Computed values

Crystal, Symmetry, Theory, Calculated band gap [eV], lab value
rock-salt KCl, Fm-3m, HSE, 6.66, band gap = 8.5 eV
cubic PtNi₃Ti₄Si₄, P4̄3m, TASK, 0.61, -